DFT results

As measured, unstrained CdSe (P63mc) has a volume of 28.05 Å³/atom (diffraction).
Q: What does PBEsol+D3(BJ) give for wurtzite cadmium selenide (-1.5% equibiaxial strain in (112̄0))?
A: The V/N is 27 A^3/atom.

Experimentally, unstrained Ti (P63/mmc) has a volume of 17.66 Å³/atom (diffraction).
Task: estimate the PBEsol result for α-titanium (+1.2% equibiaxial strain in (101̄0)).
Answer: V/N 17 A^3/atom

Task: estimate the r2SCAN result for monoclinic Li₂AlIrO₄ [P2/m, no. 10] (-2% equibiaxial strain in (100)).
Answer: V/N 9 A^3/atom

Q: What does PET-OMat-S (machine-learned potential) give for orthorhombic Ag₂GeSeTe₂ [Cmc2₁, no. 36]?
A: The V/N is 30 A^3/atom.

Q: What does PET-OMAD-S (machine-learned potential) give for monoclinic BeCuGaSe₃ [Cm, no. 8]?
A: The V/N is 20 A^3/atom.

Q: What does r2SCAN give for cubic Ag₃AsSe₄ [P4̄3m, no. 215]?
A: The V/N is 26 A^3/atom.

Task: estimate the r2SCAN-L result for rhombohedral Sc₂BiAs [R3̄m, no. 166].
Answer: V/N 24 A^3/atom

Q: What does PBEsol give for trigonal Ta₂ZrTiN₄ [P3m1, no. 156]?
A: The V/N is 10 A^3/atom.

Task: estimate the PBEsol result for BaAlGaSe4 [Ama2].
Answer: V/N 28 A^3/atom

Q: What does r2SCAN+D3(BJ)-ATM give for orthorhombic Fr₂CuAgTiSe₄ [C222, no. 21]?
A: The V/N is 30 A^3/atom.

Task: estimate the PBEsol result for monoclinic Sr₆Ir₃ZnCd₂ [Cm, no. 8].
Answer: V/N 33 A^3/atom

Task: estimate the PBEsol result for HfSn3O8 [Pm].
Answer: V/N 14 A^3/atom

Q: What does r2SCAN give for orthorhombic NbW₂C [Cmcm, no. 63]?
A: The V/N is 13 A^3/atom.

Task: estimate the N12 result for orthorhombic YScN₂ [Pmmn, no. 59] (-0.75% equibiaxial strain in (001)).
Answer: V/N 12 A^3/atom

Q: What does LDA give for rhombohedral CdGaAsS [R3m, no. 160]?
A: The V/N is 23 A^3/atom.

Q: What does r2SCAN+D3(BJ) give for orthorhombic RbBa₂TaO₅ [Immm, no. 71] (-1.6% equibiaxial strain in (010))?
A: The V/N is 17 A^3/atom.